Computed values

* rhombohedral Zn3CdS2Se2 (R3m), neutral Cd vacancy, supercell size: 32 atoms: r2SCAN+D4 (remark: doubtful: the moment doesn't fit the electron count, so bands are partly filled on this k-mesh) cell spin magnetic moment 0.546 μ_B, largest atomic spin magnetic moment 0.119 μ_B
* AlSnS2 (I4/mcm): r2SCAN formation enthalpy -0.82 eV/atom
* (110) cubic Zn2ZrMg surface (Fm-3m), 20.7 Å slab: r2SCAN surface energy per unit area 1.29 J m⁻²
* rhombohedral HgCa2I4 (R-3m), nanosheet, 2L: HSE06 CBM effective mass 0.52 m0
* tetragonal La-123 (P4mm), C-on-O substitution (site 3 of 4), 1 of 28 replaced: PBEsol DOS within ~0.4 eV of E_F 0.429 states/eV per atom
* Pt3Al (Pm-3m), Sn substituting for Al, 1 in 8: AM05 DOS within ~0.4 eV of E_F 0.580 states/eV per atom
* GaAl2N3 (C2/m), neutral N vacancy (site 1 of 4), 48-atom cell: r2SCAN calculated largest spacing between adjacent energy levels near the Fermi level 2.356 eV, calculated E_LUMO − E_HOMO 0.178 eV; vs expt.: GaAl2N3 (alloy, P63mc): band gap = 4.87 eV (film, optical transmittance and reflectance)
* YFe2GeP (I4mm): PBEsol DOS within ~0.4 eV of E_F 0.681 states/eV per atom
* trigonal CuAg5 (P-3m1), Pt-on-Cu substitution, 1 of 4 replaced: r2SCAN+rVV10 substitution energy E_sub -0.55 eV
* monoclinic Cu3Sc3Se4S2 (Cm): PBEsol calculated energy band gap 0.60 eV
* monoclinic W3Ta2S10 (Cm): HSE06+D3(BJ) (remark: doubtful: it includes the strain energy of another functional's geometry) formation enthalpy -1.10 eV/atom
* (110) cubic RhRuNbSc surface (F-43m), 13.4 Å slab: r2SCAN-L (remark: doubtful) DOS within ~0.2 eV of E_F 0.770 states/eV per atom
* Ti8Al5Ga (Immm): r2SCAN mean nearest-neighbour (NN) distance of gallium for a coordination number of 12 2.775 Å
* tetragonal Sn2Sc5Sb (I4/mcm), neutral Sc vacancy (14-fold site), supercell size: 32 atoms: r2SCAN+SOC (remark: doubtful: the average over energy may be far from the value at the Fermi level itself, and can even change the other way) DOS within ~0.4 eV of E_F 0.954 states/eV per atom
* rhombohedral Sn3CdSe4 (R-3m), neutral Se vacancy (next to 3 Cd and 3 Sn), vs. pure elements, 32 atoms/cell: r2SCAN-L (remark: doubtful: it includes the strain energy of another functional's geometry) defect formation energy 2.28 eV
* Ru3Ta3Ni2 (P4mm): N12 DOS within ~0.4 eV of E_F 1.085 states/eV per atom
* BaAgP (P63/mmc): HSE06 lattice parameter a 4.507 Å, length of lattice vector c 8.927 Å, density ρ 5.839 g/cm³, mean nearest-neighbour (NN) spacing 2.878 Å, shortest interatomic contact 2.602 Å; vs expt.: a = 4.496, c = 8.828 Å (diffraction)
* Mg2Ru2Sn, (100) film, about 10 Å thick (on the ordered crystal's own axes), with Cd for the outermost Mg: HISS calculated energy band gap 0.00 eV
* rhombohedral Hf2Be17 (R-3m), Ta-on-Hf substitution, 1 of 4 replaced: PBEsol substitution energy E_sub 0.49 eV
* trigonal Al3InSc2N6 (P-3m1), neutral N interstitial, vs. pure elements, 48 atoms/cell: LDA (remark: doubtful: it includes the strain energy of another functional's geometry) defect formation energy 3.11 eV
* (100) tetragonal Nb3Ge2 surface (P4/mbm), 10.2 Å slab: optB88-vdW DOS within ~0.2 eV of E_F 0.710 states/eV per atom
* triclinic zinc metatitanate (P-1): HSE06 calculated E_g (direct) 5.129 eV; vs expt.: ZnTiO3 (R-3): band gap = 3.1 eV
* (100) tetragonal Al3AsSb2 surface (I-4m2), 4.3 Å slab: r2SCAN+rVV10 electron affinity (EA) 3.67 eV
* tetragonal ZrHfCN (I-4m2): OFR2 (remark: doubtful: it includes the strain energy of another functional's geometry) formation enthalpy -1.60 eV/atom